Computed values

orthorhombic Ta2O5 (Cmmm, no. 65), -2% biaxial strain parallel to (100) by GLLB-SC (remark: doubtful) -> mean electron effective mass 0.52 electron masses
tetragonal Cd4Ag5Mg (P4/mmm, no. 123), -1% biaxial strain parallel to (110) by DFT-PBEsol -> volume 17.8 Å³ per atom
orthorhombic GeSi3 (Pmn21, no. 31), +1.5% biaxial strain parallel to (001) by DFT (LDA) -> volume 20.7 Å³ per atom
BiGaSe2Te (R3m) by PBE+D3(BJ) -> density of states at the Fermi level 0.086 states/eV per atom
NiAs-type AlP (P63/mmc, no. 194), -0.5% biaxial strain parallel to (0001) by GFN1-xTB (tight binding) -> volume 17.5 Å³ per atom
hexagonal Co2Ru4WMo (P-6m2, no. 187) by PET-OMat-S (machine-learned potential) -> volume 13.7 Å³ per atom
Au5Ag6In3 (P3m1) by PBE+D3(BJ) (remark: doubtful: it includes the strain energy of another functional's geometry) -> formation energy 0.01 eV per atom
beta-Cu2BaS2, uniaxially strained by +1% along [100] by PET-MAD-S 1.6 (machine-learned potential) -> volume 19.1 Å³ per atom [experiment: unstrained Cu2BaS2 (Pnma): volume = 19.67 Å³/atom (diffraction)]
NbMo (Cmmm), +3% biaxial strain in the (100) plane by SCAN -> density of states within about 0.2 eV of the Fermi level 0.668 states/eV per atom, mean Fermi velocity 7.109 10⁵ m/s, energy relative to the unstrained cell 36.13 meV/atom, mean in-plane stress, positive in tension 11.21 GPa
trigonal NiCoRuSi6 (P3m1, no. 156), under an applied pressure of 1.5 GPa by BLYP -> density of states within about 0.2 eV of the Fermi level 0.354 states/eV per atom
rhombohedral ZrAl2BaO6 (R32, no. 155) by DFT-PBEsol -> hole mass (harmonic mean over directions) 1.022 m_e
K4CuAgP2 (C2/m) by DFT-PBEsol -> lattice constant a 7.491 Å, lattice constant b 9.757 Å, lattice constant c 5.766 Å, density 3.073 g/cm³, mean distance to the nearest neighbour 2.794 Å, β of the conventional cell 91.54 °
tetragonal Al2YLuO6 (P4/mmm, no. 123), under an applied pressure of 6 GPa by DFT-PBEsol -> lattice constant a 3.642 Å, lattice constant c 7.284 Å, density 7.111 g/cm³, mean distance to the nearest neighbour 1.970 Å
rhombohedral Nb2TaC3 (R32, no. 155), uniaxially strained by -1.5% along [0001] by PET-MAD-S 1.6 (machine-learned potential) (remark: without LO-TO splitting) -> highest zone-center phonon frequency 577 cm⁻¹
hexagonal MoTiSe2Te2 (P-6m2, no. 187) by rev-vdW-DF2 -> density 6.586 g/cm³, mean distance to the nearest neighbour 2.662 Å, lattice constant a 3.455 Å, lattice constant c 13.59 Å, mean distance from the Ti site to its 6 nearest neighbours 2.749 Å
trigonal In4Se3S (P3m1, no. 156) by PBE+D3(BJ) -> mean distance to the nearest neighbour 2.624 Å, lattice constant a 3.986 Å, mean distance from the In site to its 4 nearest neighbours 2.664 Å
rhombohedral B2NP (R3m, no. 160), +3% biaxial strain parallel to (0001) by DFT-PBE -> lattice constant a 3.002 Å, lattice constant c 14.37 Å, density 2.958 g/cm³, mean distance to the nearest neighbour 1.715 Å, shortest distance from P to its first shell of neighbours 1.888 Å, longest distance from P to its first shell of neighbours 1.955 Å
orthorhombic NbWCN (Pmm2, no. 25) by DFT-PBEsol -> density 11.95 g/cm³, mean distance to the nearest neighbour 2.186 Å, lattice constant a 2.918 Å, lattice constant b 5.685 Å, lattice constant c 5.071 Å, mean distance from the W site to its 6 nearest neighbours 2.187 Å
trigonal Ni3Pb2Ag2O6 (P-31m, no. 162) by PBE+U -> formation energy -0.69 eV per atom
cubic Li6NBr3 (Fm-3m, no. 225) by MS2 (remark: doubtful: it includes the strain energy of another functional's geometry) -> formation energy -1.11 eV per atom
rock-salt VN by DFT-PBEsol -> volume 8.5 Å³ per atom [experiment: volume = 8.82 Å³/atom (293 K, diffraction)]
Cu2GePSb (P4mm) by DFT-PBE -> density 5.884 g/cm³, mean distance to the nearest neighbour 2.542 Å, lattice constant a 3.600 Å, lattice constant c 7.673 Å, mean distance from the Sb site to its 5 nearest neighbours 2.812 Å
rhombohedral Pt3PbCaO8 (R3m, no. 160), uniaxially strained by -1.5% along [11-20] by DFT (LDA) -> lattice constant a 6.255 Å, lattice constant c 15.62 Å, density 9.142 g/cm³, mean distance to the nearest neighbour 2.057 Å, shortest distance from Pt to its first shell of neighbours 2.002 Å, longest distance from Pt to its first shell of neighbours 2.028 Å
Zr2PtNiSi4 (Pm) by PET-OMat-S (machine-learned potential) (remark: without LO-TO splitting) -> highest zone-center phonon frequency 380 cm⁻¹
rhombohedral AlSc2LaO6 (R32, no. 155) by DFT-PBEsol (remark: doubtful: it includes the strain energy of another functional's geometry) -> formation energy -3.23 eV per atom
monoclinic NiCoSi2 (P21, no. 4), uniaxially strained by -2% along [100] by DFT-PBEsol -> lattice constant a 4.325 Å, lattice constant b 4.448 Å, lattice constant c 4.454 Å, density 6.736 g/cm³, mean distance to the nearest neighbour 2.307 Å, shortest distance from Ni to its first shell of neighbours 2.313 Å
1T-RhTe2 (P-3m1), -1.2% biaxial strain in the (0001) plane by r2SCAN+rVV10 -> volume 23.9 Å³ per atom [experiment: unstrained RhTe2 (Pa-3): volume = 22.27 Å³/atom (diffraction)]
wurtzite ZnSe (P63mc), +2.4% biaxial strain in the (10-10) plane by DFT-PBE (remark: without LO-TO splitting) -> highest zone-center phonon frequency 192 cm⁻¹ [experiment: unstrained ZnSe (zinc blende, F-43m): highest zone-centre phonon = 205 cm⁻¹ (powder, 300 K, Raman scattering)]
monoclinic V2NbTaO10 (Pm, no. 6), -1.2% biaxial strain parallel to (100) by DFT-r2SCAN -> static dielectric constant 24.6
tetragonal Mn4KO5F (P-4m2, no. 115) by PBE+U -> volume 12.7 Å³ per atom
Ti2SSe3 (P3m1) by rev-vdW-DF2 -> elastic constant C44 4.98 GPa, Poisson's ratio (Hill average) 0.313
rhombohedral VTiC2 (R-3m, no. 166), same cell size and shape as TiTaC2 by WC -> calculated band gap 0.00 eV